ZrS2 (P63mc) by hybrid DFT (HSE06) → calculated band gap 1.78 eV [expt.: ZrS2 (P-3m1): band gap 1.78 eV (single crystal, optical absorption)]
HfSeS4 (P-1) by DD-RSH-CAM → calculated band gap 1.50 eV
Mo3CuAl2 (Pm), at the lattice parameters of Ti3CuAl2 by hybrid DFT (HSE06) → calculated band gap 0.00 eV
CsRbH4P2 (Pm) by B3PW91 → calculated band gap 3.38 eV
ZnGa2SiP4 (I-42m) by B3LYP+SOC → calculated band gap 2.80 eV
NaCaAsO4 (I-4) by HSE12s → calculated band gap 5.91 eV
As4S3O (P1), -1.5% biaxial strain in the (001) plane by N12-SX → calculated band gap 1.28 eV
In2SeBrCl3 (Fmm2) by hybrid DFT (HSE06) → calculated band gap 2.40 eV
BaZrO3 (R-3) by r2SCAN+D3(BJ)-ATM → calculated band gap 4.95 eV [expt.: BaZrO3 (Pm-3m): band gap 4.93 eV (powder, diffuse reflectance)]
Ta4C3Si (Pmm2), on the lattice of Mo4C3Si by HISS+SOC → calculated band gap 0.00 eV
Zr2AlO (P63/mmc) by DFT (LDA) → calculated band gap 0.00 eV
BaGeP2Se8 (C2/m) by hybrid DFT (HSE06) → calculated band gap 0.00 eV